Computed values

monoclinic ordered Mg0.5Zn0.5O (C2/m) | PBE | computed band gap 2.14 eV [experimental value: Mg0.5Zn0.5O (alloy, P63mc): band gap = 4.5 eV (film)]
monoclinic Li3SbNi2O6 (C2/m) | r2SCAN | largest on-site spin moment 1.660 Bohr magnetons [experimental value: ordered moment = 1.62 μB (for Ni, low-temperature neutron powder diffraction)]
β-Si3N4 (P63/m), +0.8% uniaxial strain along [0001] | GFN1-xTB (tight binding) | electron band mass 1.30 m_0 [experimental value: Si3N4 (amorphous): electron mass = 0.5 m_e (film, approximate value)]
15R-zinc sulphide (R3m) | PET-OMat-S (machine-learned potential) | formation energy per atom -0.82 eV atom⁻¹ [experimental value: ZnS (zinc blende, F-43m): formation enthalpy = -203 kJ/mol (298 K)]
NiAu (C2/m), -2% biaxial strain in the (100) plane | PBE | volume per atom 14.0 A^3/atom
rhombohedral FeCl2 (iron(II) chloride) (R-3m), +1.5% equibiaxial strain in (0001), other strain components zero | rev-vdW-DF2 | average DOS within approximately ±0.2 eV of the Fermi level 0.874 states/eV per atom | mean Fermi velocity ⟨vF⟩ 1.380 10⁵ m/s | spin polarization near EF -100 % | largest on-site spin moment 3.506 Bohr magnetons | energy difference ΔE with respect to the unstrained lattice 2.106 meV per atom | mean in-plane normal stress in the tension-positive convention 1.348 GPa [experimental value: unstrained FeCl2 (R-3m): ordered moment = 4.5 μB (for Fe, neutron diffraction)]
rhombohedral In2Al3P2As3 (R3m) | r2SCAN | harmonic mean of the directional hole effective masses 0.275 m_0
Au2CuSn3 (P-3m1) | r2SCAN | volume per atom 21.5 A^3/atom
hexagonal CoAg (P-6m2), -1.2% [1-100] uniaxial strain | WC | computed band gap 0.00 eV
cubic ordered Sn0.75Si0.25C (P-43m) | optB86b-vdW | harmonic mean of the directional hole effective masses 0.536 m_0
orthorhombic Zn3SO2 (Cmc21), +1.5% equibiaxial strain in (001), other strain components zero | HSE06@PBE | computed lowest direct bandgap 2.549 eV
Pt2Si (P63/mmc), at 4 GPa | r²SCAN+rVV10 | average DOS within approximately ±0.2 eV of the Fermi level 0.379 states/eV per atom